With DFT (r2SCAN), we obtain for orthorhombic Zn$_{4}$In in Cmcm, #63 a volume of 16.8 Å³ per atom. Calculations on the (0001) surface of NdB3N4 in P-62c (another cut) with DFT (r2SCAN) yield a surface energy per unit area of 1.44 J/m². Calculations on a neutral Al vacancy in Mg8Al16O31 in R3m with DFT (r2SCAN) yield a net magnetic moment of the vacancy supercell relative to the pristine supercell of 1 Bohr magnetons. With DFT (r2SCAN), we obtain for the (001) face of tetragonal Y$_{2}$O$_{2}$Te (yttrium oxytelluride) in I4/mmm, #139 a surface energy per unit area of 0.70 J/m². Calculations on cubic MgAgSb (magnesium silver antimonide) in F-43m, #216 with r2SCAN+rVV10 yield a volume of 22.7 Å³ per atom. As measured, MgAgSb (I-4c2) has a volume of 22.27 Å³/atom (diffraction). Calculations on the (21-30) surface of LaCo2Al9 in P6/mmm (no spin) with DFT (r2SCAN) yield a surface energy per unit area of 1.50 J/m². Calculations on triclinic MgInO(PO$_{4}$) in P-1, #2 with r2SCAN+rVV10 yield a modulus of rigidity of 61 GPa and a Young's modulus E of 156 GPa. With r2SCAN+rVV10, we obtain for triclinic Tl$_{4}$SiCS$_{6}$ (110) in P-1, #2 a surface energy per unit area of 0.29 J/m². Calculations on tetragonal TiFeSb in P4$_{2}$/mmc, #131 with DFT (r2SCAN) (remark: the magnetic order is undecided) yield a largest local moment of 1.95 Bohr magnetons, a magnetisation μ$_{0M}$ of 0.20 T and a magnitude of the spin polarisation of the Fermi-level density of states of 69 %. With hybrid DFT (HSE06), we obtain for tetragonal Cd$_{2}$GeTe$_{4}$ in P-42m, #111 a theoretical min. direct gap of 1.04 eV. With DFT (r2SCAN), we obtain for orthorhombic Ti$_{2}$AlSi$_{3}$ in Amm2, #38 a modulus of rigidity of 108 GPa and a Young's modulus E of 256 GPa. With optB86b-vdW, we obtain for trigonal CuTe (copper(II) telluride) in P-3m1, #164 (spin-paired calculation) a volume of 24.5 Å³ per atom. As measured, CuTe (Pmmn) has a volume of 21.37 Å³/atom (diffraction). Calculations on orthorhombic ScIn$_{2}$GaO$_{6}$ in Pna2$_{1}$, #33 with DFT (r2SCAN) yield a volume of 12.4 Å³ per atom. Calculations on cubic AgCd$_{3}$O$_{4}$ (100) in Pm-3m, #221 with DFT (r2SCAN) yield a surface energy per unit area of 0.71 J/m². With r2SCAN+U, we obtain for triclinic Sm$_{9}$Fe$_{8}$Ge$_{12}$O$_{48}$ in P1, #1 (remark: 4f moments left out; the magnetic order is undecided) a net magnetic moment μ of 0.00 μB/atom. Calculations on trigonal PbBi$_{4}$S$_{7}$ in P-3m1, #164 with r2SCAN+rVV10 yield a bulk modulus B of 37 GPa. Calculations on Cs3K2Ti8O18 in Pm with DFT (r2SCAN) yield a modulus of rigidity of 24 GPa and a Young's modulus E of 60 GPa. With DFT (PBEsol), we obtain for KZr2N3 in I4/mmm a bulk modulus B of 152 GPa. Calculations on cubic Au$_{2}$Rh$_{2}$O$_{7}$ in Fd-3m, #227 with DFT (r2SCAN) yield a calculated density of 9.39 g/cc, an E$_{coh}$ per atom of 3.79 eV/atom and a DOS(E$_{F}$) of 0.729 per eV per atom. With hybrid DFT (HSE06), we obtain for orthorhombic ordered CdTe$_{0.5}$S$_{0.5}$ in Pmc2$_{1}$, #26 a theoretical min. direct gap of 1.03 eV and a theoretical SOC-corrected band gap of 0.87 eV. With DFT (r2SCAN), we obtain for monoclinic AuPO$_{3}$ in P2$_{1}$/c, #14 a net magnetic moment μ of 0.00 μB/atom. With DFT (r2SCAN), we obtain for tetragonal V$_{2}$Ga$_{5}$ (201) in P4/mbm, #127 a work function Φ of 4.34 eV. With r2SCANh, we obtain for hexagonal Sr$_{3}$Bi$_{2}$Al$_{2}$O$_{3}$ in P-62c, #190 an enthalpy of formation of -2.21 eV/atom. With DFT (r2SCAN), we obtain for monoclinic Al$_{2}$GeO$_{5}$ in C2/c, #15 a volume of 9.0 Å³ per atom.